- LiCuF₄ (P2₁/c, No. 14): DFT-r2SCAN magnetic moment per atom 0.00 μB/atom
- LiCa2Ni3H9 (P-3m1): DFT-PBEsol phonon-limited resistivity along the most conductive direction at 300 K 3.58 micro-ohm cm, ratio of the resistivity along the least conductive direction to that along the most conductive 1.06, electron-phonon resistivity at 77 K in the Ziman approximation 0.20 micro-ohm cm, phonon-limited TCR at 300 K 0.686 % per K, Drude relaxation time at 300 K 46.7 fs, ħω_p (PBEsol) 5.31 eV
- MgSnAsP (I2₁2₁2₁, No. 24): HSEsol magnetic moment per atom 0.00 μB/atom
- Li₃ScTiV₃Co₅Ge₅ (P1, No. 1): r²SCAN+rVV10 magnetic moment per atom 0.00 μB/atom
- IrSiP (Pmn2₁, No. 31): DFT-r2SCAN theoretical density 9.17 g/cm^3, energy above the convex hull of competing phases 83 meV per atom, atomisation energy per atom 5.69 eV per atom
- KBa₂CoO₄(O₂) (Ibam, No. 72): r²SCAN+U magnetic moment per atom 0.00 μB/atom
- Y2Zn16In (R3m): DFT-r2SCAN lowest principal value of ρ_e-ph at 300 K from r2SCAN with any correction for spin-orbit interaction 13.29 micro-ohm cm
- rhombohedral gallium fluoride: DFT-r2SCAN volume per atom 11.5 Å3/atom [experiment: volume 11.77 Å³/atom (293 K, diffraction)]
- D022 titanium trialuminide (I4/mmm, No. 139), (001) surface plane: DFT-r2SCAN surface energy γ 1.95 J m-2
- CaAlO(BO₃) (P6₃, No. 173): r²SCAN, of the electrons alone, at long wavelengths refractive index anisotropy (Δn) 0.047, optical index n 1.499
- La₃Ir (Pnma, No. 62): DFT-r2SCAN hyperbolic window width ΔE 0.00 eV, chroma √(a*² + b*²) 9, perceptual lightness L* 79, color coordinate a* 4, b* value 8, smallest eigenvalue of the plasma frequency tensor 2.01 eV
- BaCuAuO₄ (C2/m, No. 12): HSE06+D3 calculated direct band gap 2.80 eV, calculated band gap including spin-orbit coupling 2.24 eV, theoretical density 6.89 g/cm^3, energy above the convex hull of competing phases 83 meV per atom
- copper selenite (Pnma, No. 62): r²SCAN+U G-modulus 15 GPa, Young modulus 31 GPa
- Hg₂PoF₅ (P4₁2₁2, No. 92): r²SCAN+rVV10 magnetic moment per atom 0.00 μB/atom
- ordered Cd₀.₅Zn₀.₅Sb₂ (F222, No. 22), temperature: 600, bands: hse06, carriers: electrons, doping: 19: perturbation theory (r²SCAN) ε_∞ used in AMSET 22.6
- KBiTi₂O₆ (Pmm2, No. 25): DFT-r2SCAN ΔE_f -2.68 eV per atom
- SnSb₂ (P4/nmm, No. 129): r²SCAN+rVV10 theoretical density 7.02 g/cm^3, energy above the convex hull of competing phases 29 meV per atom, atomisation energy per atom 3.00 eV per atom, electronic density of states at the Fermi level N(E_F) 0.40 per eV per atom
- rhombohedral perovskite lanthanum gallate: r²SCANh ΔE_f -3.00 eV per atom
- In(TeO₃)Br (Pnma, No. 62): r²SCAN+rVV10 ΔE_f -1.28 eV per atom
- lutetium hafnate (C2/m, No. 12): DFT-HSE06 phonon thermal conductivity in the direction of highest conductivity at 300 K from HSE06 Boltzmann transport calculations 5.84 W m-1 K-1
- Gd2Si2O7 (P-1): DFT-r2SCAN ΔE_f -3.44 eV per atom
- ScAl3Se6 (P-31c): a learned potential, Reuss's bound at 300 K, on a structure that the potential relaxed and DFT didn't K_R (300 K, MLIP) 13.3 GPa
- NaCuS (R3m, No. 160): HSE06+D3 calculated band gap 1.44 eV
- orthorhombic SrCuO₂: r²SCAN+U, with HSE06's ε∞ wavenumber of the highest vibrational mode at the Brillouin zone center with TO–LO splitting 647 1/cm, birefringence in the static limit 0.58